crystal	space group	theory	result	expt.
SmInSn₂ intermetallic	No. 123	DFT (PBEsol)	energy to lift an f electron into the empty bands, in the Hubbard-I limit 5.8 eV	-
barium nickel oxide Ba₆Ni₂O₉	No. 87	r2SCAN+U	volume 17.9 Å³/atom	-
nickel manganese fluoride Ni₂Mn₃F₁₀	No. 12	r2SCAN+U	magnetic moment 0.07 μB/atom	-
orthorhombic perovskite NaSbO₃	-	DFT (PBEsol)	density 5.59 g/cm³	NaSbO3 (R-3): density = 4.8 g/cm³ (powder, commercial grade, about 95% pure)
Na4Li(CN)(CN2)2	I4mm	r2SCAN meta-GGA	volume 12.4 Å³/atom	-
manganese technetium iodide MnTcI₆	No. 149	r2SCAN+U+rVV10	magnetic moment 0.00 μB/atom	-
Zr₆BeGa₃ intermetallic	No. 38	r2SCAN meta-GGA	calculated band gap 0.00 eV	-
lanthanum bismuth iron oxide LaBiFe₂O₆	No. 146	r2SCAN+rVV10	volume 12.1 Å³/atom	-
AgPbF6	P42/m	r2SCAN meta-GGA	volume 12.5 Å³/atom	-
MnNbN	P4/nmm	r2SCAN meta-GGA	magnetic moment 0.00 μB/atom	-
LaUIr₂ intermetallic	No. 166	DFT (PBE)	magnetic moment 0.29 μB/atom	-
Ru₄Pt₅Pb intermetallic	No. 65	DFT (PBE)	shear modulus 73 GPa; Young's modulus 196 GPa	-
ScB₃O₆	No. 5	r2SCAN meta-GGA	shear modulus 26 GPa; Young's modulus 69 GPa	-
Nb3Ni4IrPt2	C2/m	r2SCAN meta-GGA	density 13.04 g/cm³; energy above competing phases 36 meV/atom; cohesive energy 6.09 eV/atom; states at Fermi level 0.57 per eV per atom	-
BeF2	I-43m	r2SCAN meta-GGA	volume 16.0 Å³/atom	volume = 17.24 Å³/atom (diffraction)
(SBr₂Cl)(SO₃Br)	No. 2	r2SCAN+D4	density 2.76 g/cm³; energy above competing phases 51 meV/atom	-